DFT results

LDA gives MgPtSn (F-43m) a bulk elastic modulus of 100 GPa.

LDA gives Lu2S2Te (Immm) (remark: doubtful: it includes the strain energy of another functional's geometry) an E_form of -1.84 eV atom⁻¹.

MGGAC predicts that Zn₂MgSe₃ (Imm2) has a hole effective mass m_h* harmonically averaged over directions of 0.445 m_e.

PET-OMat-S (machine-learned potential) gives Fe₂CuAgO₄ (P6̄m2) a mean atomic volume of 11.3 Å^3/atom.

rMS-RPBEl predicts that Mg3BN3 (P4/mmm) has an E_form of -0.71 eV atom⁻¹.

PET-MAD-S 1.6 (machine-learned potential) predicts that SnCdAu₂SeSTe₂ (Cm) has a mean atomic volume of 29.1 Å^3/atom.

PBEsol gives Zn₂Ca₂Ba (Cmmm) a mean density of states in a window of roughly ±0.2 eV centred on E_F of 0.976 states/eV per atom.

rVV10 predicts that NbPt2 (Immm) (+1.6% biaxial strain in the (001) plane, other dimensions held) has a mean density of states in a window of roughly ±0.2 eV centred on E_F of 0.652 states/eV per atom, a mean carrier speed at the Fermi energy of 5.391 10⁵ m/s, an E_strain of 13.34 meV atom⁻¹ and a half-trace of the in-plane stress tensor (compression negative) of 7.856 GPa.

optB88-vdW gives IrLa₂Ca (R3m) (under an applied pressure of 6 GPa) a frequency of the lowest Γ-point optical mode (negative values denote imaginary frequencies) of 78.64 1/cm.

r²SCAN predicts that CoNiO₂ (R3̄m) (keeping the PtCoO₂ lattice) has a frequency of the lowest Γ-point optical mode (negative values denote imaginary frequencies) of 163.0 1/cm.

TASK gives Ga₂InSb₂As (Imm2) a hole effective mass m_h* harmonically averaged over directions of 0.084 m_e.

TM predicts that VNb₃TaN₅ (P3m1) has an E_form of -1.25 eV atom⁻¹.

r²SCAN gives Sc₃SbGa₄O₁₂ (P2) a m_e* of 0.94 m_e.

PBEsol+D3 predicts that InGaSTe (P-3m1) (-1.5% biaxial strain in the (0001) plane) has a mean atomic volume of 26.1 Å^3/atom.

PBEsol predicts that Mo₆B₃C (Amm2) ((001) plane strained biaxially by -1.5%) has a frequency of the lowest Γ-point optical mode (negative values denote imaginary frequencies) of 132.9 1/cm.

PBEsol predicts that Al₄CuMo (P4/mmm) has a (ρλ)_ab of 14.68 10⁻¹⁶ Ω m², a ρ_0 × λ (∥ c) of 15.05 10⁻¹⁶ Ω m² and a Poisson's ratio from the Hill-averaged bulk and shear moduli of 0.379.

mBEEF predicts that Rb3VO4 (P-43m) has an E_form of -2.28 eV atom⁻¹.

LDA predicts that Sc₂HgSe₄ (P4̄2m) has a single-crystal elastic constant C13 of 25.19 GPa, a single-crystal elastic constant C33 of 38.64 GPa, a single-crystal elastic constant C44 of 10.25 GPa, a Poisson's ratio from the Hill-averaged bulk and shear moduli of 0.369, a polycrystalline P-wave velocity of 2.792 km s⁻¹ and a v_t (polycrystal) of 1.271 km s⁻¹.

r2SCAN+SOC gives BiAg₃Te₄ (I4̄2m) a mean atomic volume of 34.1 Å^3/atom.

HSE06 predicts that BaAuO2 (P63/mmc) has a calculated energy gap of 0.00 eV.

PBEsol predicts that powellite (MoCaO₄) (uniaxial [001] strain of -1%) has a static ε_r of 12.0. As measured, unstrained MoCaO4 (I41/a) has a static permittivity of 10.8 (ceramic, microwave frequency).

PET-OMAD-S (machine-learned potential) gives BeLiP (P4/nmm) (uniaxial [001] strain of +0.75%) a mean atomic volume of 12.8 Å^3/atom. In experiments on unstrained BeLiP (P4/nmm), the volume is 13.15 Å³/atom (diffraction).

r²SCAN gives NiFeTi₄ (P4/mmm) (remark: without LO-TO splitting) a highest phonon wavenumber at q = 0 (without LO–TO splitting) of 343 1/cm.

WC gives CoFe₂Ir₆Zr₃ (C2/m) a mean density of states in a window of roughly ±0.4 eV centred on E_F of 0.973 states/eV per atom, a spin polarisation of the electronic states near the Fermi level of -22.61 % and a maximum spin magnetic moment on a single atom of 1.957 μB.